Calculated properties

Formula  Symmetry  Case  experiment  Method  Remark  Result
monoclinic ordered Hg$_{0.5}$Zn$_{0.5}$Se$_{0.75}$S$_{0.25}$  #5  -  -  Stillinger-Weber (force field)  -  transverse wave speed c$_T$ in a polycrystalline solid 1.912 km/s; elastic-constant Debye temperature T$_D$ 219.5 K
tetragonal Al$_2$Pt$_3$Mo  #123  -  -  DFT-HSE06  -  wavenumber of the lowest-lying optical phonon at the Brillouin zone centre (negative if imaginary) 49.18 cm^-1
cubic BiPtMgLi  #216  -  -  rev-vdW-DF2  -  E$_f$ -0.47 eV atom⁻¹
monoclinic HgMn$_2$SeTe$_2$  #8  -  -  DFT-HSE06  not the ground state  calculated band gap E$_g$ 1.05 eV
tetragonal zinc selenogallate (ZnGa$_2$Se$_4$)  #111  -  -  DFT (LDA)  doubtful: it includes the strain energy of another functional's geometry  E$_f$ -0.60 eV atom⁻¹
CdIn2S4  I4/m  -  CdIn2S4 (Fd-3m): volume = 22.48 Å³/atom (diffraction)  PET-OMat-S (machine-learned potential)  -  average volume per atom 28.0 Å³/atom
GaAl2N3  Imm2  -1% biaxial strain in the (001) plane  -  DFT-r2SCAN  without LO-TO splitting  highest optical phonon frequency at Γ 744 cm^-1
orthorhombic silver(I) sulfide (Ag$_2$S)  #63  -  Ag2S (low-temperature monoclinic, P21/c): band gap = 1.0 eV (298 K)  DFT (LDA)  -  calculated E$_g$ (direct) 0.780 eV
trigonal AlIn$_3$N$_3$P  #156  -  -  DFT-HSE06  doubtful: it includes the strain energy of another functional's geometry  E$_f$ -0.13 eV atom⁻¹
tetragonal MgTeO$_4$  #82  -  -  DFT-r2SCAN  -  average volume per atom 21.7 Å³/atom
trigonal SnZrHfSe$_6$  #149  -1% biaxial strain in the (0001) plane  -  r2SCAN+D3(BJ)  -  ε$_{zz}$ (z normal to the (0001) plane) 0.555 %
Rb2PdSSe  Imm2  -  -  DFT-PBEsol  -  average volume per atom 27.1 Å³/atom
NbVMo2  Imm2  -  -  DFT-PBEsol  -  average volume per atom 15.2 Å³/atom
tetragonal AlCuHf  #129  -  -  DFT-HSE06  -  calculated band gap E$_g$ 0.00 eV
tetragonal Rh$_2$BaB$_2$  #139  -  -  DFT-HSE06  doubtful: it includes the strain energy of another functional's geometry  E$_f$ -0.63 eV atom⁻¹
tetragonal GaRhBa  #129  -  -  DFT (LDA)  -  DOS near E$_F$ (about ±0.2 eV) 0.387 states/eV per atom
trigonal ordered Hf$_{0.5}$Ti$_{0.5}$SnC$_2$  #156  -3% biaxial strain in the (11-20) plane  -  DFT-PBEsol  without LO-TO splitting  highest optical phonon frequency at Γ 756 cm^-1
Ba3W2O9  R-3m  -  -  DFT-HSE06  -  lattice parameter a 5.731 angstrom; unit cell dimension c 20.94 angstrom; ρ 7.725 g/cc; mean NN distance 2.088 angstrom
triclinic SnGe$_2$S$_5$Te  #1  -  -  HSE06+D3(BJ)  -  calculated E$_g$ (direct) 1.153 eV
Heusler InAu$_2$Y  -  -  -  SCAN  doubtful  mean Fermi velocity ⟨v$_F$⟩ 9.040 10⁵ m/s
BaLaFeO4  I4mm  -  -  optB88-vdW  doubtful: the result may owe much to the strain of another method's geometry  DOS near E$_F$ (about ±0.2 eV) 0.469 states/eV per atom; spin polarization P close to the Fermi level -64.86 %; maximum site-projected spin moment 3.070 μ_B
RbGaIn2Cl6  R3  on the lattice of RbScIn2Cl6  -  DFT-PBEsol  -  wavenumber of the lowest-lying optical phonon at the Brillouin zone centre (negative if imaginary) 37.59 cm^-1
tetragonal ordered Ca$_3$Mg$_{0.5}$Cd$_{1.5}$Ga  #107  -  -  PBEsol+D3(BJ)  doubtful: it includes the strain energy of another functional's geometry  E$_f$ -0.35 eV atom⁻¹
tetragonal RhLaGe  #129  -  -  DFT-PBEsol  -  DOS near E$_F$ (about ±0.2 eV) 0.930 states/eV per atom; Hill shear modulus 36.21 GPa; aggregate Young's modulus Y (VRH) 93.28 GPa; C11 140.7 GPa; C12 64.64 GPa; C13 48.88 GPa
rhombohedral ZnPb$_3$STe$_3$  #160  on the lattice of Pb3CdSTe3  -  r2SCAN0  doubtful: a control may not isolate what it is meant to, or may not be quite as described  calculated E$_g$ (direct) 1.745 eV
tetragonal AgPd$_3$Fe$_2$  #123  -  -  HSEsol  -  average volume per atom 14.4 Å³/atom
In2TeS4  C2/m  -1.5% biaxial strain in the (001) plane  -  MACE-MPA-0+D3(BJ) (machine-learned potential)  without LO-TO splitting  highest optical phonon frequency at Γ 340 cm^-1
CsKS  F-43m  -  -  DFT-PBEsol  -  calculated band gap E$_g$ 2.04 eV
B3 beryllium sulphide  -  -1% biaxial strain in the (111) plane  unstrained BeS (F-43m): band gap = 5.5 eV  DD-r2SCANH  -  calculated band gap E$_g$ 4.61 eV
orthorhombic AlCuAu  #40  -  -  WC  doubtful: it includes the strain energy of another functional's geometry  E$_f$ -0.32 eV atom⁻¹
SrRuRhP2  I-4m2  -  -  HSE03  -  DOS near E$_F$ (about ±0.2 eV) 0.270 states/eV per atom
delta-Al$_3$Pd$_2$  -  -1% biaxial strain in the (11-20) plane  -  DFT-r2SCAN  -  DOS near E$_F$ (about ±0.2 eV) 0.215 states/eV per atom; ΔE vs. the undeformed cell 2.819 meV atom⁻¹; mean biaxial stress (tension positive) -2.862 GPa